Calculated properties

Q: What does r2SCAN give for PdCrTe$_{2}$ (P-3m1)?
A: The largest atomic moment is 3.43 μB, the magnetisation is 0.00 T, the size of the spin polarisation at Fermi level is 0.0 % and the lead of parallel spins over the best other order is -48 meV per magnetic atom.

Q: What does r2SCAN+U give for triclinic AlCoF6 (P-1)?
A: The largest atomic moment is 3.19 μB, the magnetisation is 0.00 T and the lead of parallel spins over the best other order is -2.3 meV per magnetic atom.

Task: estimate the r2SCAN+U result for Eu$_{2}$CrTaO$_{6}$ (Fm-3m).
Answer: largest atomic moment 6.79 μB, magnetisation 1.05 T, size of the spin polarisation at Fermi level 100 % and lead of parallel spins over the best other order -47 meV per magnetic atom

Q: What does r2SCAN+U give for VTcF$_{6}$ (C2/m)?
A: The largest atomic moment is 2.08 μB, the magnetisation is 0.00 T and the lead of parallel spins over the best other order is -167 meV per magnetic atom.

Q: What does r2SCAN+U give for NaLiMn2O5 (P-1) (remark: the magnetic order is undecided)?
A: The largest atomic moment is 2.59 μB, the magnetisation is 0.75 T and the lead of parallel spins over the best other order is 0.0 meV per magnetic atom.

Task: estimate the r2SCAN+rVV10 result for NiCo$_{2}$O$_{3}$ (P-3m1).
Answer: largest atomic moment 2.50 μB, magnetisation 0.00 T and lead of parallel spins over the best other order -129 meV per magnetic atom

Q: What does r2SCAN+U give for NiTcO$_{3}$ (R-3)?
A: The largest atomic moment is 1.65 μB and the magnetisation is 0.44 T.

Task: estimate the PBE result for Mn$_{3}$B$_{2}$ (P4/mbm).
Answer: largest atomic moment 1.42 μB, magnetisation 1.09 T, size of the spin polarisation at Fermi level 26 % and lead of parallel spins over the best other order 12 meV per magnetic atom

Q: What does r2SCAN give for Fe$_{3}$AlGe$_{2}$ (P6/mmm)?
A: The largest atomic moment is 2.28 μB, the magnetisation is 0.00 T, the size of the spin polarisation at Fermi level is 0.0 % and the lead of parallel spins over the best other order is -5 meV per magnetic atom.

Task: estimate the r2SCAN+rVV10 result for Rb$_{3}$Mo$_{2}$Br$_{9}$ (R3m).
Answer: largest atomic moment 2.11 μB and magnetisation 0.16 T

Task: estimate the r2SCAN result for K$_{3}$Au$_{2}$O$_{4}$ (Cmcm).
Answer: largest atomic moment 0.42 μB, magnetisation 0.00 T and lead of parallel spins over the best other order -20 meV per magnetic atom

Task: estimate the r2SCAN result for Ba$_{2}$CuO$_{3}$ (Immm).
Answer: largest atomic moment 0.64 μB, magnetisation 0.00 T and lead of parallel spins over the best other order -96 meV per magnetic atom

Task: estimate the r2SCAN+rVV10 result for K$_{2}$FeGaO$_{4}$ (P1).
Answer: largest atomic moment 3.51 μB, magnetisation 0.00 T and lead of parallel spins over the best other order -346 meV per magnetic atom

Task: estimate the r2SCAN result for UPtAs (P63/mmc) (remark: the magnetic order is undecided).
Answer: largest atomic moment 2.60 μB, magnetisation 0.55 T, size of the spin polarisation at Fermi level 85 % and lead of parallel spins over the best other order 3.5 meV per magnetic atom

Q: What does r2SCAN+rVV10 give for schafarzikite (FeSb$_{2}$O$_{4}$)?
A: The largest atomic moment is 3.41 μB, the magnetisation is 0.00 T and the lead of parallel spins over the best other order is -14 meV per magnetic atom.
In the lab, it shows an ordered moment of 3.8 μB (for Fe, 4.2 K, neutron powder diffraction).

Task: estimate the r2SCAN+rVV10 result for CsMgFeSe$_{3}$ (Cmcm).
Answer: largest atomic moment 3.51 μB, magnetisation 0.00 T and lead of parallel spins over the best other order -219.5 meV per magnetic atom